At the DFT (PBE) level, InAl2P3 (P3m1) (at 6 GPa) shows a mean atomic volume of 21.1 Å³/atom.

At the GFN1-xTB (tight binding) level, hexagonal NbW3S8 (P-6m2, hexagonal) (uniaxial [0001] strain of -1%) shows a mean atomic volume of 16.8 Å³/atom.

At the DFT-LDA level, CaCu5-type LaNi5 (P6/mmm, hexagonal) shows a total magnetic moment per atom of 0.00 μB per atom.

According to PET-OMat-S (machine-learned potential), orthorhombic VGeSi (F222, orthorhombic) ((010) in-plane biaxial strain of +2.4%) has a mean atomic volume of 14.3 Å³/atom.

According to DFT (PBEsol), orthorhombic Y3ScIn2N6 (Pmmm, orthorhombic) has a hole effective mass mh* harmonically averaged over directions of 0.259 m_e.

According to HSE06@PBE, monoclinic Ga2B2N3P (Cm, monoclinic) has a theoretical bandgap energy of 2.01 eV.

At the DFT-LDA level, rhombohedral MgGeN2 (R3m, rhombohedral) (remark: doubtful) shows a hole effective mass mh* harmonically averaged over directions of 0.459 m_e.

At the revPBE+D3(BJ) level, hexagonal GaS (P-6m2, hexagonal) ((0001) in-plane biaxial strain of +3%) shows a theoretical smallest valence-to-conduction band gap at the same k-point of 0.919 eV. Experimentally, unstrained GaS (P63/mmc) has a smallest direct gap of 3.05 eV.